PBE predicts that Suzuki-type Li6CoCl8 has an average volume per atom of 18.1 Å³ per atom. Experimentally, it has a volume of 17.99 Å³/atom (diffraction).

HSE06 predicts that Ba2AsVO6 (Pm, no. 6) (at the lattice parameters of Ba2SbVO6) has a calculated band gap of 0.00 eV.

PBEsol gives Ti3W3C5 (Cm, no. 8) (+2.4% biaxial strain parallel to (001), zero out-of-plane strain) a mean distance to the closest neighbouring atom of 2.074 Å, a shortest C nearest-neighbour distance of 2.025 Å and a longest C bond length in the first coordination shell of 2.239 Å.

r²SCAN gives Hf2TiO6 (P-3m1, no. 164) (20 GPa) an average volume per atom of 9.6 Å³ per atom.

PET-OMAD-S (machine-learned potential) gives CaCu5-type LaCu5 a heat of formation of -0.06 eV per atom. When it is measured, the formation enthalpy is -75.7 kJ/mol (298 K).

PBEsol gives pyrite-type SiAs2 (Pa-3) an average volume per atom of 18.3 Å³ per atom. Experimentally, it has a volume of 18.21 Å³/atom (diffraction).

PBEsol gives elemental silicon-II a N(E) within ~0.2 eV of E_F of 0.357 states/eV per atom and a mean Fermi velocity ⟨v_F⟩ of 12.79 10⁵ m/s.

PBEsol gives Al6PAs5 (Pm, no. 6) ((001) biaxial strain, ε = -1.5%) a directional harmonic mean hole mass ⟨1/m_h*⟩⁻¹ of 0.257 m₀, an energy relative to the unstrained structure of 5.355 meV per atom and an average in-plane stress (tensile positive) of -2.548 GPa.

PBE+D3(BJ) gives CdSn2ZnO4 (Pmm2, no. 25) (9 GPa) an average volume per atom of 13.9 Å³ per atom.

PBE+D3(BJ) gives CdSe (cadmium(II) selenide) (P63/mmc, no. 194) a Debye characteristic temperature from elastic data of 168.3 K. When CdSe (P63mc) is measured, the Debye temperature is 180 K.

r2SCAN+D3(BJ) predicts that MoTaSe2Te2 (P3m1, no. 156) has an average volume per atom of 23.7 Å³ per atom.

PBE gives HfZrN2 (P-6m2, no. 187) a N(E) within ~0.2 eV of E_F of 0.274 states/eV per atom and a mean Fermi velocity ⟨v_F⟩ of 5.801 10⁵ m/s.

PBEsol predicts that α-germanium(II) telluride (R3m, no. 160) (1.5 GPa) (remark: without LO-TO splitting) has a highest Γ-point phonon frequency of 117 1/cm. In the lab, GeTe (rhombohedral ferroelectric, R3m) at ambient pressure shows a highest zone-centre phonon of 127 cm⁻¹ (Raman scattering).

PBE gives Ge3Si3N8 (Pm, no. 6) ((001) biaxial strain, ε = +1.6%) an energy relative to the unstrained structure of 6.823 meV per atom and an average in-plane stress (tensile positive) of 5.925 GPa.

LDA predicts that rocksalt indium mononitride has a Hill-averaged shear modulus G_H of 109.3 GPa, a VRH Young's modulus of 274.9 GPa, a stiffness matrix element C11 of 304.5 GPa, a stiffness matrix element C12 of 130.5 GPa and a stiffness matrix element C44 of 127.4 GPa.

PBE gives HfTiNi2Sn2 (Pmn21, no. 31) ((100) biaxial strain, ε = +3%) (remark: without LO-TO splitting) a highest Γ-point phonon frequency of 234 1/cm.